DFT results

Formula & Space group & Case & Functional & Result & measured \\
\hline
tetragonal CaMo$_{2}$O$_{4}$ & No. 141 & +2.4% strain applied along the [100] axis & r²SCANh & calculated minimum direct band gap 1.899 eV; maximum atom-resolved spin moment 2.275 Bohr magnetons & - \\
ZnTe & F-43m & +0.8% uniaxial strain along [111] & HSE06 & calculated minimum direct band gap 2.199 eV & unstrained ZnTe (cubic, F-43m): band gap 2.26 eV (300 K) \\
defect chalcopyrite mercury gallium sulfide & - & - & B1WC & calculated minimum direct band gap 2.594 eV & smallest direct gap 2.84 eV \\
tetragonal MgSe$_{2}$Zn & No. 122 & - & M06 & calculated minimum direct band gap 3.738 eV & - \\
tetragonal lithium zinc thiophosphate & No. 82 & - & rSCAN & calculated minimum direct band gap 3.450 eV & - \\
CaAgPO4 & I-4 & - & HSE06 & calculated minimum direct band gap 4.659 eV; hole effective mass (harmonic mean over directions) 4.413 m_e & - \\
ScZn3InO6 & R3m & at 4 GPa & LDA & calculated minimum direct band gap 1.406 eV & - \\
rhombohedral Ag$_{2}$Cl$_{6}$Zr & No. 148 & (0001) in-plane biaxial strain of +1% & M08-SO & calculated minimum direct band gap 7.161 eV & - \\
post-perovskite MgGeO3 & Cmcm & - & mBEEF & calculated minimum direct band gap 3.638 eV & MgGeO3 (Pbca): optical gap 5.68 eV (polycrystal, 295 K, diffuse reflectance) \\
tetragonal AlLi$_{2}$Se$_{4}$Tl & No. 82 & (001) in-plane biaxial strain of -2% & HSE06 & calculated minimum direct band gap 2.344 eV & - \\
cubic copper(I) tetracyanoborate & No. 215 & (111) in-plane biaxial strain of +2.4% & N12 & calculated minimum direct band gap 3.467 eV & - \\
rhombohedral BCl$_{2}$CsO$_{3}$Zn$_{2}$ & No. 155 & ε$_{biax}$ = -1.5% in the (0001) plane, all other strains zero & GW (G0W0 from HSE06) & calculated minimum direct band gap 7.502 eV & - \\